Calculated properties

When Bi1 Ge1 Sb1 Te4 [R3m] is calculated with rev-vdW-DF2, the volume is 32 Å³/atom.
We ran PBEsol on a film, in (001) orientation, of Co1 Cu2 (thickness ≈ 11 Å) and found that its net magnetic moment is 0.6 μB/atom.
When neutral H at an interstitial site in ordered GaSe0.75S0.25 [P3m1] (32 atoms per supercell, pure elements as reference) is calculated with r²SCAN+D3(BJ) (remark: doubtful: it includes the strain energy of another functional's geometry), the formation energy is 1.7 eV.
When a sheet of SnSSe [P2/m] (5 layers) is calculated with PBE0, the theoretical band gap is 2.1 eV. When SnSSe (alloy, P-3m1) is measured, the band gap is 1.59 eV (nanostructure, diffuse reflectance).